According to GLLB-SC, AlB2N3 in I-4m2 has a theoretical direct band gap of 5.791 eV. According to r2SCAN meta-GGA, MoSTe in R3m has a theoretical direct band gap of 1.593 eV. According to HSE06@PBE, Cd3Se2Te in Cmc21 has a theoretical direct band gap of 0.940 eV. At the PBE0@PBE level, the beta-silicon nitride (0001) surface (7.3 Å thick layer) shows a theoretical direct band gap of 4.004 eV. Experimentally, bulk Si3N4 (γ, spinel, Fd-3m) has a band gap of 5.05 eV (direct). At the HSE06@PBE level, InAlN2 in Cm shows a theoretical direct band gap of 2.278 eV. In experiments on Al0.5In0.5N (alloy, wurtzite, P63mc), the optical gap is 2.56 eV (film, sputtered on sapphire, degenerate n-type 10^20-10^21 cm-3, Burstein-Moss shifted). According to DFT (PBEsol), the In5N2P3 (100) surface in Imm2 (5.8 Å thick layer) has a theoretical direct band gap of 0.854 eV. At the r2SCAN+D3(BJ)-ATM level, the PbFCl-type zirconium oxysulfide (101) surface (9.3 Å thick layer) shows a theoretical direct band gap of 1.632 eV. According to HSE06@PBE, tetragonal yttrium oxyfluoride has a theoretical direct band gap of 6.909 eV. Experimentally, YOF (R-3m) has a band gap of 7.2 eV (powder). At the PBE0@PBE level, the rock-salt aluminum nitride (001) surface (8.1 Å thick layer) shows a theoretical direct band gap of 5.116 eV. Measurements on AlN (F-43m) find a smallest direct gap of 5.93 eV (film, spectroscopic ellipsometry). According to DFT (PBEsol), the (10-10) surface of wurtzite MgTe in P63mc (4.0 Å film) has a theoretical direct band gap of 2.868 eV. Experimentally, bulk MgTe (β, wurtzite, P63mc) has a band gap of 3.49 eV (direct). At the PBE0@PBE level, the (001) surface of ZrGeO4 in I41/a (5.3 Å film) shows a theoretical direct band gap of 6.243 eV. According to MS2, CdZn2S2Se in I-4m2 has a theoretical direct band gap of 1.657 eV. At the PBE0@PBE level, a sheet of orthorhombic GeS in Pnma (3 layers) shows a theoretical direct band gap of 2.834 eV. When bulk GeS (Pnma) is measured, the smallest direct gap is 1.6 eV (single crystal, room-temperature absorption). At the PBE0@PBE level, the chalcopyrite silver gallium sulfide (110) surface in I-42d (10.2 Å thick layer) shows a theoretical direct band gap of 3.436 eV. Measurements on bulk AgGaS2 (I-42d) find a band gap of 2.58 eV. At the HSEsol level, the (010) surface of In4AlGaAs6 in Cm (18.9 Å film) shows a theoretical direct band gap of 1.135 eV. According to DFT (PBEsol), the (010) surface of CaC2-II in C2/c (6.1 Å film) has a theoretical direct band gap of 1.670 eV.